{"formula": "chalcopyrite magnesium silicon phosphide", "xc": "r²SCAN+D4", "unit-cell parameter a [Å]": 5.706, "cell parameter along the c axis [Å]": 10.148, "measured": "a = 5.72, c = 10.11 Å"}
{"formula": "Cd₄As₂Br₃", "sg": "Pa3̄", "xc": "optB88-vdW", "unit-cell parameter a [Å]": 12.778, "measured": "a = 12.625 Å (150 K, diffraction)"}
{"formula": "skutterudite CeRu₄P₁₂", "xc": "rev-vdW-DF2", "unit-cell parameter a [Å]": 8.073, "measured": "a = 8.042 Å (polycrystal, X-ray diffraction)"}
{"formula": "Bi2Ga4O9", "sg": "Pbam", "xc": "HSE06+D3", "unit-cell parameter a [Å]": 7.881, "length of lattice vector b [Å]": 8.246, "cell parameter along the c axis [Å]": 5.869, "measured": "a = 7.93, b = 8.305, c = 5.898 Å (300 K, diffraction, on the paper's own axes)"}